Simulation summary

NaZnAs [#129]
functional: LDA
mean atomic volume: 19 Å3/atom

Sc3TiRu4 [Im-3m]
functional: PBE
remark: doubtful
mean density of states in a window of roughly ±0.4 eV centred on E_F: 0.679 states/eV per atom

hexagonal diamond Si [P63/mmc], at 2 GPa
functional: PBEsol
mean atomic volume: 20 Å3/atom
measured: Si (Fd-3m) at ambient pressure: volume = 20.02 Å³/atom (298 K, diffraction)

niobium diarsenide [#12]
functional: LDA
theoretical electronic band gap: 0.0 eV
measured: band gap = 0 eV (a metal, no gap)

Heusler ZrNi₂In [#225]
functional: PBEsol
remark: without LO-TO splitting
highest-frequency Γ mode without LO–TO splitting: 202 cm⁻¹

C40 vanadium disilicide
functional: PBEsol
formation enthalpy: -0.6 eV per atom
measured: formation enthalpy = -30 kcal/mol (298 K)

TaNbRu2Sb2 [P-4m2]
functional: PBEsol
ρ_calc: 10.41 g/cm3
mean distance to the closest neighbouring atom: 2.651 angstrom
mean Ta–neighbor distance (4 nearest neighbors): 2.649 angstrom
mean Nb–neighbor distance (4 nearest neighbors): 2.654 angstrom

Sc₂InAlN₄ [#160]
functional: TPSS
formation enthalpy: -1.2 eV per atom